DFT results

Calculations on Be₂LiKF₆ (I4) (gap: HSE06, wavelength: 589, thickness: 500) with r2SCAN+rVV10 with independent particles and HSE06's gap, at 589 nm yield a n at 589 nm (for ħω < direct Eg) of 1.31 and a Δn at 589 nm (for hν < direct Eg) of 0.003.

Calculations on Li3TlTiSe4 (R3m) (temperature: 600, doping: 21) with scattering in proportion to the density of states in r2SCAN with spin-orbit coupling yield a Seebeck coefficient α with DOS-proportional scattering at an n-type doping level of 10²¹ cm⁻³ and 600 K of -143 μV/K and a thermoelectric power for 10²¹ holes/cm³ at 600 K assuming a relaxation time inversely proportional to the density of states of 218 μV/K.

With r2SCAN, of the electrons alone, at long wavelengths, we obtain for AlNaF₄ (Cmcm) a real part of the refractive index of 1.356 and a Δn of 0.011.

Calculations on SnCd₂As₂ (P-3m1) with DFT (r2SCAN) yield a ΔEf of -0.08 eV/atom.

With hybrid DFT (HSE06), we obtain for AlCoO₃ (R-3) a theoretical band gap of 4.49 eV.

Calculations on Ti₂HoNaO₆ (Pmc2₁) with DFT (r2SCAN) yield a total (electronic + ionic) dielectric constant of 51.1.

Calculations on URh₂O₆ (P-31m) with DFT (r2SCAN) yield an average volume per atom of 11.7 A^3/atom.

With r2SCAN+rVV10, we obtain for IrGeP (Pmn2₁) (remark: without LO-TO splitting) a highest Γ-point phonon frequency of 462 1/cm.

When MgTe (P63mc) is measured, the volume is 32.42 Å³/atom (diffraction). With r2SCAN+rVV10, we obtain for MgTe (P63/mmc) an average volume per atom of 31.4 A^3/atom.

Measurements on ErPO4 (I41/amd) find a formation enthalpy of -1985 kJ/mol (powder, 298 K, oxide-melt drop solution calorimetry). With DFT (r2SCAN), we obtain for xenotime ErPO₄ a ΔEf of -3.33 eV/atom.

With DFT (r2SCAN), we obtain for AlYH₆ (R-3m) (temperature: 600, doping: 21) an inertial (conductivity) effective mass at 10²¹ electrons/cm³ and 600 K of 0.45 mₑ, an n-type Fermi surface complexity factor Nv*K* (10²¹ cm⁻³, 600 K) of 6.3, a best-axis power factor S²σ at optimal electron doping at 600 K for a relaxation time of 10 fs of 55.8 μW/(cm K²), a m*_cond (p = 10²¹ cm⁻³, T = 600 K) of 0.77 mₑ, a Fermi surface complexity factor at a hole concentration of 10²¹ cm⁻³ and 600 K of 9.5 and a doping-optimized p-type power factor along the most favorable axis at 600 K for a 10 fs scattering time of 152.3 μW/(cm K²).

As measured, InLiS2 (Pna21) has a volume of 22.43 Å³/atom (diffraction). Calculations on InLiS₂ (Pmc2₁) with DFT (PBEsol) yield an average volume per atom of 22.4 A^3/atom.